Calculated properties

GGA-PBEsol gives BiAu2S3 in P2_1/c, no. 14 a mean first-shell distance ⟨R⟩ for the Au site of 2.417 Å.
HSE06@PBE predicts that ordered CdSe0.5Te0.5 in P-4m2, no. 115 has a theoretical E_g of 1.22 eV.
RPBE gives NiCu2Al in Cmmm a density of states within about 0.2 eV of the Fermi energy of 0.516 states/eV per atom and an average Fermi velocity of 4.711 10⁵ m/s.
Measurements on PbSe (Fm-3m) find a bulk modulus of 48.5 GPa. GFN1-xTB (tight binding) gives PbSe in Pm-3m a bulk modulus of 123 GPa.
GGA-PBE predicts that TiHfY2O7 in C2/m, no. 12 (100% unlike-species pairs, C2/m ordering) has a volumetric mass density of 4.947 g/cm³, an average nearest-neighbour interatomic distance of 1.961 Å, a lattice parameter along the a axis of 11.70 Å, a unit cell dimension b of 9.545 Å, a length of lattice vector c of 6.800 Å and a cell angle beta (conventional cell) of 114.2 deg.
GW (G0W0 from PBE) predicts that HfCaRb2Se4 in C2/m, no. 12 (ε_[100] = +3.6%, uniaxial) has a theoretical E_g of 2.05 eV.
PBE0@PBE predicts that Zn2Cd3MgTe6 in P3m1, no. 156 (biaxially strained by -2% in the (0001) plane) has a theoretical E_g of 2.39 eV.
MACE-MPA-0 (machine-learned potential) gives Cd3SeTe2 in Cm, no. 8 (ε_[001] = +0.5%, uniaxial) an E_strain of 0.054 meV per atom and a uniaxial tensile stress (negative in compression) of 0.102 GPa.
rev-vdW-DF2 gives SiCN2H5BrCl2 in Pmm2, no. 25 an average electron effective mass of 0.31 m_0.
MACE-MPA-0 (machine-learned potential) predicts that ZnHgSSe in P3m1, no. 156 (biaxially strained by -2.4% in the (10-10) plane) has an E_strain of 7.764 meV per atom and an avg. in-plane stress (+ = tension) of -2.046 GPa.
LAK predicts that Ir2Co2GeSi3 in Pm, no. 6 (keeping the Co2Ni2GeSi3 lattice) has a density of states within about 0.2 eV of the Fermi energy of 0.436 states/eV per atom.
Measurements on ZnS (F-43m) find a formation enthalpy of -206.1 kJ/mol. LDA predicts that 4H-ZnS in P6_3mc, no. 186 (initially P63mc, polymorph 2) (remark: doubtful: it includes the strain energy of another functional's geometry) has a ΔH_f of -0.87 eV per atom.
r²SCAN gives Cd4SSe2Te in Pm, no. 6 ((001)-plane biaxial strain: +2%, cell clamped out of plane) a theoretical E_g of 0.68 eV.
GGA-PBEsol predicts that B2 RuTi in Pm-3m, no. 221 (under uniaxial strain of +3% in the [001] direction, other dimensions fixed) has a minimum optical phonon frequency ω_min at the Γ point (imaginary modes negative) of 210.4 cm^-1.
r²SCAN gives Al2Mg3N4 in C2/c, no. 15 a cell volume per atom of 10.8 Å^3/atom.
GGA-PBEsol predicts that ZnNiSSe in Cm, no. 8 has a theoretical E_g of 0.00 eV.
r²SCAN predicts that Sn2Pb3S5 in C2/m, no. 12 ([100], [010] shear strain component = +2.25%) (remark: doubtful: the cells may differ in a second way, such as a distortion that only some of them made, so their differences needn't come from the stated change) has a shortest bond length from Sn to its first coordination sphere of 2.633 Å.
In experiments on unstrained NbRb3O8 (I-42m), a = 7.061, c = 8.063 Å (single crystal, single-crystal X-ray diffraction). r²SCAN predicts that NbRb3O8 in I-42m, no. 121 (biaxially strained by -1% in the (100) plane) has a length of lattice vector c of 7.891 Å, a volumetric mass density of 4.004 g/cm³, an average nearest-neighbour interatomic distance of 1.863 Å, a shortest bond length from O to its first coordination sphere of 1.496 Å and a maximum distance from O to its first-shell neighbors of 1.496 Å.
MS2 gives CsLuC2O6 in C2/c (at 10 GPa) a cell volume per atom of 12.2 Å^3/atom.
GGA-PBEsol gives LuYGa2O6 in Imm2 an average electron effective mass of 0.41 m_0.
GGA-PBE predicts that Sn3Ge in C2/m has a ΔH_f of 0.10 eV per atom.
GLLB-SC predicts that ordered Si0.5Ge0.5 in I-4m2, no. 119 (biaxially strained by -0.8% in the (001) plane) has an average electron effective mass of 0.27 m_0.
GGA-PBEsol predicts that Al6N5Sb in Cm, no. 8 has a cell volume per atom of 13.5 Å^3/atom.
r²SCAN gives Al2Ta5C3 in R-3m, no. 166 (P = 4 GPa) a density of states within about 0.2 eV of the Fermi energy of 0.159 states/eV per atom.